{"compound": "W4S7Se", "space_group": "P3m1", "system": "neutral S interstitial, 48-atom cell", "method": "GFN1-xTB (tight binding)", "calculated widest DOS gap near the Fermi level E_F [eV]": 1.108, "calculated E_LUMO − E_HOMO [eV]": 1.108}
{"compound": "α-N4Si3", "method": "r²SCANh", "calculated widest DOS gap near the Fermi level E_F [eV]": 6.133, "calculated E_LUMO − E_HOMO [eV]": 6.133, "experiment": "optical gap = 5.6 eV (powder, diffuse reflectance edge)"}
{"compound": "Ba3O7Zr2", "space_group": "I4/mmm, tetragonal", "system": "O-site Cl (Cl_O) (site 3 of 3), 1 out of 14", "method": "r²SCAN+rVV10", "calculated widest DOS gap near the Fermi level E_F [eV]": 3.757, "calculated E_LUMO − E_HOMO [eV]": 0.000}
{"compound": "trigonal Se", "system": "substitutional Te atom (Te_Se), dopant: Te, 1.85%", "method": "HSEsol", "calculated widest DOS gap near the Fermi level E_F [eV]": 1.044, "calculated E_LUMO − E_HOMO [eV]": 1.044, "experiment": "undoped Se (P3121): band gap = 1.79 eV"}
{"compound": "Sb2SeTe2", "space_group": "R3m", "method": "PBE0", "calculated widest DOS gap near the Fermi level E_F [eV]": 1.147, "calculated E_LUMO − E_HOMO [eV]": 1.147, "experiment": "Sb2SeTe2 (alloy, R-3m): band gap = 0.42 eV (98 K, FTIR)"}
{"compound": "AlInO3", "space_group": "R3c, rhombohedral", "system": "In-site Ge (Ge_In), 1 out of 8", "method": "DFT-PBEsol", "calculated widest DOS gap near the Fermi level E_F [eV]": 2.117, "calculated E_LUMO − E_HOMO [eV]": 0.000}
{"compound": "ordered Sc0.25Al0.75N", "space_group": "Pm-3m, cubic", "system": "neutral Al on the Sc site (Al_Sc), 32-atom simulation cell", "method": "hybrid DFT (HSE06)", "calculated widest DOS gap near the Fermi level E_F [eV]": 3.854, "calculated E_LUMO − E_HOMO [eV]": 3.854}
{"compound": "Ge4Si3", "space_group": "Cm, monoclinic", "system": "Ge-site Ga (Ga_Ge) (site 4 of 8), 1 out of 24", "method": "DFT-PBE", "calculated widest DOS gap near the Fermi level E_F [eV]": 0.341, "calculated E_LUMO − E_HOMO [eV]": 0.000}